Computed values

optB88-vdW predicts that a sheet of alpha-germanium(II) selenide [Pnma] (3-layer slab) has an ionization energy of 4.7 eV. As measured, GeSe (orthorhombic (GeS-type, Pnma)) has an ionisation energy of 5.47 eV (photoemission).
PBE+D3(BJ) predicts that a sheet of Bi2Te3 [R-3m] (1 layer) has an ionization energy of 5.4 eV. When Bi2Te3 (R-3m) is measured, the ionisation energy is 5.3 eV (photoemission threshold).
r2SCAN+D3(BJ) gives a sheet of Sn3GeS8 [P2/m] (1 layer thick) an ionization energy of 6.9 eV.
GGA-PBE gives the (100) surface plane of zirconium(IV) oxide [P42/nmc] (slab thickness = 10.8 Å) an ionization energy of 5.8 eV.
GGA-PBE predicts that the (11-20) surface plane of InScYN3 [P3m1] (slab thickness = 10.0 Å) has an ionization energy of 3.4 eV.
PBE+D3(BJ) gives the (010) surface of SnGeSiN4 [P21/m] (7.8 Å film) an ionization energy of 5.5 eV.
HSE06@PBE predicts that the (100) surface plane of monoclinic GaInO3 [C2/m] (slab thickness = 19.0 Å) has an ionization energy of 7.9 eV.
GGA-PBEsol predicts that a (010) film of hafnium(IV) oxide (film thickness ~8 Å) has an ionization energy of 3.7 eV.
LDA predicts that a sheet of Ge2CO2 [I-4m2] (2-layer slab) has an ionization energy of 7.9 eV.
HSE gives a sheet of Hf4Se3STe4 (remark: doubtful: the step to a band edge, which was taken from another method's bands, may not hold here) an ionization energy of 4.9 eV.
PBE+D3(BJ) gives a sheet of In4TeSSe2 [Cm] (2-layer slab) (remark: doubtful) an ionization energy of 5.8 eV.
LDA gives the (11-20) surface of SnSiC2 [R3m] (5.0 Å film) an ionization energy of 5.0 eV.
HSE06@PBE gives the (001) surface plane of tetragonal magnesium dihydride (slab thickness = 9.0 Å) an ionization energy of 6.2 eV.
LDA predicts that a sheet of boron monophosphide [P63/mmc] (3-layer slab) has an ionization energy of 5.6 eV.
r2SCAN+D3(BJ) predicts that a sheet of Sb4S3Te3 [C2/m] (1 layer) has an ionization energy of 5.3 eV.
HSE gives a sheet of BiScSb2Te6 (remark: doubtful) an ionization energy of 5.6 eV.